crystal & symmetry & case & method & remark & result & expt. \\
\hline
gallium phosphide & - & - & PBEsol & - & bulk elastic modulus 85 GPa & bulk modulus 87.4 GPa (zincblende, EXAFS) \\
Cu2InAlO4 & C2/m & +1% biaxial strain in the (001) plane & PBEsol & - & E(ε) − E(0) 2.176 meV atom⁻¹; average in-plane stress (σ_xx + σ_yy)/2 (tensile > 0) 2.933 GPa & - \\
NbSSe & P-3m1, no. 164 & - & LDA & - & density of states within about 0.2 eV of the Fermi energy 0.889 states/eV per atom & - \\
ZnLa2P2Te & P-6m2, no. 187 & - & PBE & - & a-axis length 4.595 Å; unit-cell parameter c 11.04 Å; ρ 4.382 g cm⁻³; average nearest-neighbour interatomic distance 2.640 Å; minimum first-shell distance around P 2.214 Å; maximum distance from P to its first-shell neighbors 2.214 Å & - \\
rutile tin dioxide & - & - & PBEsol & doubtful: it includes the strain energy of another functional's geometry & relative energy E_rel (reference: R32 structure) -452.1 meV atom⁻¹ & - \\
Hf2Zr2C3N & R-3m, no. 166 & -0.8% (10-10) biaxial strain & PBE & - & out-of-plane strain ε_⊥ for the (10-10) orientation 0.404 % & - \\
Co2Ag2AlSb & P3m1, no. 156 & - & PBE & - & V/N 16.6 Å³/atom & - \\
Cu2InGaO4 & P-6m2, no. 187 & - & r²SCAN+D4 & - & bulk elastic modulus 156 GPa & - \\
vacancy-ordered double perovskite cesium hexachlorostannate & Fm-3m, no. 225 & -1.2% (001) biaxial strain & r²SCANh & - & calculated direct band gap 3.898 eV & unstrained Cs2SnCl6 (Fm-3m): optical gap 4.39 eV (powder, UV-vis absorption edge) \\
boron antimonide & - & atomically thin sheet & PW91 & - & calculated direct band gap 0.319 eV & - \\
YScTa2O8 & P2, no. 3 & uniaxially strained by +1.5% along [100], zero transverse strain & LDA & - & average nearest-neighbour interatomic distance 1.960 Å; minimum first-shell distance around Y 2.191 Å; maximum distance from Y to its first-shell neighbors 2.333 Å & - \\
In2AlSb3 & I-4m2, no. 119 & - & PBE+D3(BJ) & - & V/N 33.1 Å³/atom & - \\